DFT results

## CuIr2Pt [P4/mmm, #123]
HSE06 results
atomic volume: 13.8 Å3/atom

## AgAlHg2S4 [I-42m, #121]
HSE06 results
heat of formation: -0.55 eV/atom

## Cu4Mg2PtRh [I4/mmm, #139]
PET-OMat-S (machine-learned potential) results
heat of formation: -0.29 eV/atom

## 1T-platinum(IV) selenide [P-3m1, #164]
rev-vdW-DF2 results
atomic volume: 20.6 Å3/atom
expt.: volume = 20.18 Å³/atom (diffraction)

## As2In4NP [Cm, #8]
HSE06 results
heat of formation: -0.09 eV/atom

## Cs3RbTe2 [P-4m2], +0.75% biaxial strain in the (001) plane
HSE06 results
remark: without LO-TO splitting
ω_max(Γ): 75 1/cm

## FePt2Hg [P4/mmm]
HSE06 results
magnetization M: 1.04 μB/atom

## Ga2SSi [I-42d, #122], +1% uniaxial strain along [100]
LDA results
strain energy: 0.423 meV per atom
uniaxial tensile stress (negative in compression): 0.683 GPa

## Ni5PdV2 [I4/mmm, #139]
PBEsol results
atomic volume: 11.5 Å3/atom

## Li2LuBiTe4 [P2/m]
PET-MAD-S 1.6 (machine-learned potential) results
bulk modulus: 32 GPa

## AuCu2 [Cmcm, #63]
r²SCAN+SOC results
heat of formation: -0.04 eV/atom

## CsAgS [P63/mmc], on the lattice of RbAgS
r²SCAN0 results
calculated direct band gap: 2.744 eV

## SeTi2 [P63/mmc, #194]
HISS results
atomic volume: 17.0 Å3/atom
expt.: SeTi2 (Pnnm): volume = 16.46 Å³/atom (diffraction)

## BaCaSe4Sr2 [P2/m, #10]
r²SCAN+D3(BJ)-ATM results
mean electronic dielectric constant ε_∞: 4.863
n_avg (long-wavelength limit, mean over directions): 2.205

## Sc2As [P-62m]
optB88-vdW results
heat of formation: -0.99 eV/atom

## HfS3Se7Zr4 [P3m1, #156]
optB88-vdW results
atomic volume: 25.0 Å3/atom

## La2Rb2SSe3 [P3m1, #156]
r2SCAN results
heat of formation: -2.12 eV/atom

## Cl6CsNa2Rh [R-3, #148]
MACE-MPA-0 (machine-learned potential) results
bulk modulus: 15 GPa

## GeSi3 [Cc, #9], +3% uniaxial strain along [100], other dimensions held
GFN1-xTB (tight binding) results
average DOS within approximately ±0.2 eV of the Fermi level: 0.103 states/eV per atom
strain energy: 6.635 meV per atom
uniaxial tensile stress (negative in compression): 3.217 GPa

## CsNa2S4Sb [I-42m, #121]
r2SCAN results
atomic volume: 30.1 Å3/atom

## C2Ta2TiW [Pm, #6]
PBEsol results
calculated E_gap: 0.00 eV

## Cl2HK [C2/c, #15]
MACE-MPA-0 (machine-learned potential) results
remark: doubtful: it relaxed to a cell whose proportions differ from the given one's by over 8%
lowest zone-center optical phonon frequency (negative if imaginary): 12.79 1/cm

## Ga2STe2 [Imm2, #44]
HSE06 results
heat of formation: -0.52 eV/atom

## C2Ti3V [P63/mmc, #194]
SevenNet-0 (machine-learned potential) results
second-order elastic constant C44: 25.93 GPa
Poisson's ratio (Hill): 0.322
polycrystalline longitudinal sound velocity: 6.567 km/s
v_t (polycrystal): 3.366 km/s
Debye characteristic temperature from elastic data: 481.4 K